{"compound": "orthorhombic ZnGe8S", "space_group": "#44", "system": "temperature: 300", "method": "Boltzmann equation in the hybrid HSE06", "κl,avg (HSE06, T = 300 K) [W m⁻¹ K⁻¹]": 17.2, "average phonon broadening relative to mode frequency at 300 K from the BTE with the HSE06 hybrid functional [%]": 0.89, "relative coherence contribution to the lattice thermal conductivity at 300 K (BTE, HSE06) [%]": 2.94}
{"compound": "orthorhombic AlGe2P", "space_group": "#25", "system": "temperature: 300", "method": "Boltzmann equation in the hybrid HSE06", "κl,avg (HSE06, T = 300 K) [W m⁻¹ K⁻¹]": 26.9, "average phonon broadening relative to mode frequency at 300 K from the BTE with the HSE06 hybrid functional [%]": 0.37, "relative coherence contribution to the lattice thermal conductivity at 300 K (BTE, HSE06) [%]": 1.46}
{"compound": "Lu2IBr5", "space_group": "F222", "system": "temperature: 300", "method": "Boltzmann equation in the hybrid HSE06", "κl,avg (HSE06, T = 300 K) [W m⁻¹ K⁻¹]": 0.56, "phonon thermal conductivity κph in the direction where it is lowest, from the Boltzmann equation with HSE06 at 300 K [W m⁻¹ K⁻¹]": 0.55, "ratio of largest to smallest principal lattice thermal conductivity at 300 K from the phonon Boltzmann equation at the HSE06 level": 1.04, "average phonon broadening relative to mode frequency at 300 K from the BTE with the HSE06 hybrid functional [%]": 3.23, "relative coherence contribution to the lattice thermal conductivity at 300 K (BTE, HSE06) [%]": 15.06}
{"compound": "monoclinic Be2B2O5", "space_group": "#4", "system": "temperature: 300", "method": "Boltzmann equation in the hybrid HSE06", "κl,avg (HSE06, T = 300 K) [W m⁻¹ K⁻¹]": 77.9, "phonon thermal conductivity κph in the direction where it is lowest, from the Boltzmann equation with HSE06 at 300 K [W m⁻¹ K⁻¹]": 63.04, "ratio of largest to smallest principal lattice thermal conductivity at 300 K from the phonon Boltzmann equation at the HSE06 level": 1.65, "average phonon broadening relative to mode frequency at 300 K from the BTE with the HSE06 hybrid functional [%]": 0.30, "relative coherence contribution to the lattice thermal conductivity at 300 K (BTE, HSE06) [%]": 0.36}
{"compound": "monoclinic Ca2Ga2TeO8", "space_group": "#12", "system": "temperature: 300", "method": "Boltzmann equation in the hybrid HSE06", "κl,avg (HSE06, T = 300 K) [W m⁻¹ K⁻¹]": 6, "phonon thermal conductivity κph in the direction where it is lowest, from the Boltzmann equation with HSE06 at 300 K [W m⁻¹ K⁻¹]": 4.62, "ratio of largest to smallest principal lattice thermal conductivity at 300 K from the phonon Boltzmann equation at the HSE06 level": 1.45, "average phonon broadening relative to mode frequency at 300 K from the BTE with the HSE06 hybrid functional [%]": 2.78, "relative coherence contribution to the lattice thermal conductivity at 300 K (BTE, HSE06) [%]": 7.05}
{"compound": "orthorhombic MnGeO4", "space_group": "#65", "system": "temperature: 300", "method": "Boltzmann equation in the hybrid HSE06", "remark": "without scattering by spins", "κl,avg (HSE06, T = 300 K) [W m⁻¹ K⁻¹]": 47.4, "phonon thermal conductivity κph in the direction where it is lowest, from the Boltzmann equation with HSE06 at 300 K [W m⁻¹ K⁻¹]": 32.84, "ratio of largest to smallest principal lattice thermal conductivity at 300 K from the phonon Boltzmann equation at the HSE06 level": 2.08}
{"compound": "tetragonal CuGaSi2As4", "space_group": "#82", "system": "temperature: 300", "method": "Boltzmann equation in the hybrid HSE06", "κl,avg (HSE06, T = 300 K) [W m⁻¹ K⁻¹]": 25.4, "phonon thermal conductivity κph in the direction where it is lowest, from the Boltzmann equation with HSE06 at 300 K [W m⁻¹ K⁻¹]": 24.09, "ratio of largest to smallest principal lattice thermal conductivity at 300 K from the phonon Boltzmann equation at the HSE06 level": 1.08, "average phonon broadening relative to mode frequency at 300 K from the BTE with the HSE06 hybrid functional [%]": 0.47, "relative coherence contribution to the lattice thermal conductivity at 300 K (BTE, HSE06) [%]": 0.31}
{"compound": "orthorhombic LaScO3", "space_group": "Pnma", "system": "temperature: 300", "method": "Boltzmann equation in the hybrid HSE06", "κl,avg (HSE06, T = 300 K) [W m⁻¹ K⁻¹]": 5.18, "phonon thermal conductivity κph in the direction where it is lowest, from the Boltzmann equation with HSE06 at 300 K [W m⁻¹ K⁻¹]": 4.61, "ratio of largest to smallest principal lattice thermal conductivity at 300 K from the phonon Boltzmann equation at the HSE06 level": 1.23, "average phonon broadening relative to mode frequency at 300 K from the BTE with the HSE06 hybrid functional [%]": 2.70, "relative coherence contribution to the lattice thermal conductivity at 300 K (BTE, HSE06) [%]": 8.00}
{"compound": "tetragonal CuBe2AlSe4", "space_group": "#82", "system": "temperature: 300", "method": "Boltzmann equation in the hybrid HSE06", "κl,avg (HSE06, T = 300 K) [W m⁻¹ K⁻¹]": 14.8, "phonon thermal conductivity κph in the direction where it is lowest, from the Boltzmann equation with HSE06 at 300 K [W m⁻¹ K⁻¹]": 14.51, "ratio of largest to smallest principal lattice thermal conductivity at 300 K from the phonon Boltzmann equation at the HSE06 level": 1.03, "average phonon broadening relative to mode frequency at 300 K from the BTE with the HSE06 hybrid functional [%]": 0.83, "relative coherence contribution to the lattice thermal conductivity at 300 K (BTE, HSE06) [%]": 0.64}
{"compound": "La4Hf3O12", "space_group": "R-3", "system": "temperature: 300", "method": "Boltzmann equation in the hybrid HSE06", "κl,avg (HSE06, T = 300 K) [W m⁻¹ K⁻¹]": 2.64, "phonon thermal conductivity κph in the direction where it is lowest, from the Boltzmann equation with HSE06 at 300 K [W m⁻¹ K⁻¹]": 2.09, "ratio of largest to smallest principal lattice thermal conductivity at 300 K from the phonon Boltzmann equation at the HSE06 level": 1.39, "mean relative phonon linewidth at 300 K (HSE06) [%]": 3.2, "relative coherence contribution to the lattice thermal conductivity at 300 K (BTE, HSE06) [%]": 22.23}
{"compound": "trigonal ScAlTeO6", "space_group": "#149", "system": "temperature: 300", "method": "Boltzmann equation in the hybrid HSE06", "κl,avg (HSE06, T = 300 K) [W m⁻¹ K⁻¹]": 14.1, "phonon thermal conductivity κph in the direction where it is lowest, from the Boltzmann equation with HSE06 at 300 K [W m⁻¹ K⁻¹]": 11.09, "ratio of largest to smallest principal lattice thermal conductivity at 300 K from the phonon Boltzmann equation at the HSE06 level": 1.41, "average phonon broadening relative to mode frequency at 300 K from the BTE with the HSE06 hybrid functional [%]": 0.85, "relative coherence contribution to the lattice thermal conductivity at 300 K (BTE, HSE06) [%]": 1.38}
{"compound": "w-BN", "space_group": "P63mc", "system": "temperature: 300", "method": "Boltzmann equation in the hybrid HSE06", "κl,avg (HSE06, T = 300 K) [W m⁻¹ K⁻¹]": 771.0, "phonon thermal conductivity κph in the direction where it is lowest, from the Boltzmann equation with HSE06 at 300 K [W m⁻¹ K⁻¹]": 726.50, "ratio of largest to smallest principal lattice thermal conductivity at 300 K from the phonon Boltzmann equation at the HSE06 level": 1.09, "average phonon broadening relative to mode frequency at 300 K from the BTE with the HSE06 hybrid functional [%]": 0.04, "relative coherence contribution to the lattice thermal conductivity at 300 K (BTE, HSE06) [%]": 0.02, "measured": "BN (F-43m): thermal conductivity 760 W/(m K) (300 K)"}
{"compound": "AlRhO3", "space_group": "P63/mmc", "system": "temperature: 300", "method": "Boltzmann equation in the hybrid HSE06", "κl,avg (HSE06, T = 300 K) [W m⁻¹ K⁻¹]": 102.2, "phonon thermal conductivity κph in the direction where it is lowest, from the Boltzmann equation with HSE06 at 300 K [W m⁻¹ K⁻¹]": 39.19, "ratio of largest to smallest principal lattice thermal conductivity at 300 K from the phonon Boltzmann equation at the HSE06 level": 3.41, "average phonon broadening relative to mode frequency at 300 K from the BTE with the HSE06 hybrid functional [%]": 0.38, "relative coherence contribution to the lattice thermal conductivity at 300 K (BTE, HSE06) [%]": 0.28}
{"compound": "cubic BeCr2S4", "space_group": "#227", "system": "temperature: 300", "method": "Boltzmann equation in the hybrid HSE06", "remark": "without scattering by spins", "κl,avg (HSE06, T = 300 K) [W m⁻¹ K⁻¹]": 38.2, "phonon thermal conductivity κph in the direction where it is lowest, from the Boltzmann equation with HSE06 at 300 K [W m⁻¹ K⁻¹]": 38.18, "ratio of largest to smallest principal lattice thermal conductivity at 300 K from the phonon Boltzmann equation at the HSE06 level": 1.00}
{"compound": "ScGa2RhO6", "space_group": "P-3m1", "system": "temperature: 300", "method": "Boltzmann equation in the hybrid HSE06", "κl,avg (HSE06, T = 300 K) [W m⁻¹ K⁻¹]": 27.9, "phonon thermal conductivity κph in the direction where it is lowest, from the Boltzmann equation with HSE06 at 300 K [W m⁻¹ K⁻¹]": 18.86, "ratio of largest to smallest principal lattice thermal conductivity at 300 K from the phonon Boltzmann equation at the HSE06 level": 1.72, "average phonon broadening relative to mode frequency at 300 K from the BTE with the HSE06 hybrid functional [%]": 1.52, "relative coherence contribution to the lattice thermal conductivity at 300 K (BTE, HSE06) [%]": 1.28}
{"compound": "YNb3O6", "space_group": "R32", "system": "temperature: 300", "method": "Boltzmann equation in the hybrid HSE06", "κl,avg (HSE06, T = 300 K) [W m⁻¹ K⁻¹]": 34.3, "phonon thermal conductivity κph in the direction where it is lowest, from the Boltzmann equation with HSE06 at 300 K [W m⁻¹ K⁻¹]": 17.06, "ratio of largest to smallest principal lattice thermal conductivity at 300 K from the phonon Boltzmann equation at the HSE06 level": 2.52, "average phonon broadening relative to mode frequency at 300 K from the BTE with the HSE06 hybrid functional [%]": 0.41, "relative coherence contribution to the lattice thermal conductivity at 300 K (BTE, HSE06) [%]": 0.68}
{"compound": "hexagonal MgZnSn3O8", "space_group": "#186", "system": "temperature: 300", "method": "Boltzmann equation in the hybrid HSE06", "κl,avg (HSE06, T = 300 K) [W m⁻¹ K⁻¹]": 10.9, "phonon thermal conductivity κph in the direction where it is lowest, from the Boltzmann equation with HSE06 at 300 K [W m⁻¹ K⁻¹]": 6.84, "ratio of largest to smallest principal lattice thermal conductivity at 300 K from the phonon Boltzmann equation at the HSE06 level": 1.90, "average phonon broadening relative to mode frequency at 300 K from the BTE with the HSE06 hybrid functional [%]": 1.40, "relative coherence contribution to the lattice thermal conductivity at 300 K (BTE, HSE06) [%]": 3.26}
{"compound": "hexagonal CaTiO2", "space_group": "#194", "system": "temperature: 300", "method": "Boltzmann equation in the hybrid HSE06", "κl,avg (HSE06, T = 300 K) [W m⁻¹ K⁻¹]": 24.8, "phonon thermal conductivity κph in the direction where it is lowest, from the Boltzmann equation with HSE06 at 300 K [W m⁻¹ K⁻¹]": 24.48, "ratio of largest to smallest principal lattice thermal conductivity at 300 K from the phonon Boltzmann equation at the HSE06 level": 1.04, "average phonon broadening relative to mode frequency at 300 K from the BTE with the HSE06 hybrid functional [%]": 0.61, "relative coherence contribution to the lattice thermal conductivity at 300 K (BTE, HSE06) [%]": 0.74}
{"compound": "MgAl2S4", "space_group": "I-4", "system": "temperature: 300", "method": "Boltzmann equation in the hybrid HSE06", "κl,avg (HSE06, T = 300 K) [W m⁻¹ K⁻¹]": 13.0, "phonon thermal conductivity κph in the direction where it is lowest, from the Boltzmann equation with HSE06 at 300 K [W m⁻¹ K⁻¹]": 11.73, "ratio of largest to smallest principal lattice thermal conductivity at 300 K from the phonon Boltzmann equation at the HSE06 level": 1.32, "average phonon broadening relative to mode frequency at 300 K from the BTE with the HSE06 hybrid functional [%]": 0.75, "relative coherence contribution to the lattice thermal conductivity at 300 K (BTE, HSE06) [%]": 0.67}
{"compound": "SnGe2Si", "space_group": "I-42d", "system": "temperature: 300", "method": "Boltzmann equation in the hybrid HSE06", "κl,avg (HSE06, T = 300 K) [W m⁻¹ K⁻¹]": 29.8, "phonon thermal conductivity κph in the direction where it is lowest, from the Boltzmann equation with HSE06 at 300 K [W m⁻¹ K⁻¹]": 27.11, "ratio of largest to smallest principal lattice thermal conductivity at 300 K from the phonon Boltzmann equation at the HSE06 level": 1.15, "average phonon broadening relative to mode frequency at 300 K from the BTE with the HSE06 hybrid functional [%]": 0.25, "relative coherence contribution to the lattice thermal conductivity at 300 K (BTE, HSE06) [%]": 0.54}
{"compound": "KCaWReO8", "space_group": "I-4", "system": "temperature: 300", "method": "Boltzmann equation in the hybrid HSE06", "κl,avg (HSE06, T = 300 K) [W m⁻¹ K⁻¹]": 0.67, "average phonon broadening relative to mode frequency at 300 K from the BTE with the HSE06 hybrid functional [%]": 7.82, "relative coherence contribution to the lattice thermal conductivity at 300 K (BTE, HSE06) [%]": 62.20}
{"compound": "orthorhombic Ga3AlN4", "space_group": "#31", "system": "temperature: 300", "method": "Boltzmann equation in the hybrid HSE06", "κl,avg (HSE06, T = 300 K) [W m⁻¹ K⁻¹]": 135.6, "phonon thermal conductivity κph in the direction where it is lowest, from the Boltzmann equation with HSE06 at 300 K [W m⁻¹ K⁻¹]": 133.12, "ratio of largest to smallest principal lattice thermal conductivity at 300 K from the phonon Boltzmann equation at the HSE06 level": 1.04, "average phonon broadening relative to mode frequency at 300 K from the BTE with the HSE06 hybrid functional [%]": 0.34, "relative coherence contribution to the lattice thermal conductivity at 300 K (BTE, HSE06) [%]": 0.13}
{"compound": "orthorhombic Be5Si2N6", "space_group": "#51", "system": "temperature: 300", "method": "Boltzmann equation in the hybrid HSE06", "κl,avg (HSE06, T = 300 K) [W m⁻¹ K⁻¹]": 86.7, "phonon thermal conductivity κph in the direction where it is lowest, from the Boltzmann equation with HSE06 at 300 K [W m⁻¹ K⁻¹]": 62.32, "ratio of largest to smallest principal lattice thermal conductivity at 300 K from the phonon Boltzmann equation at the HSE06 level": 2.03, "average phonon broadening relative to mode frequency at 300 K from the BTE with the HSE06 hybrid functional [%]": 0.38, "relative coherence contribution to the lattice thermal conductivity at 300 K (BTE, HSE06) [%]": 0.89}
{"compound": "cubic CsSrAsO3", "space_group": "#198", "system": "temperature: 300", "method": "Boltzmann equation in the hybrid HSE06", "κl,avg (HSE06, T = 300 K) [W m⁻¹ K⁻¹]": 0.63, "phonon thermal conductivity κph in the direction where it is lowest, from the Boltzmann equation with HSE06 at 300 K [W m⁻¹ K⁻¹]": 0.63, "ratio of largest to smallest principal lattice thermal conductivity at 300 K from the phonon Boltzmann equation at the HSE06 level": 1.00, "average phonon broadening relative to mode frequency at 300 K from the BTE with the HSE06 hybrid functional [%]": 4.86, "relative coherence contribution to the lattice thermal conductivity at 300 K (BTE, HSE06) [%]": 27.76}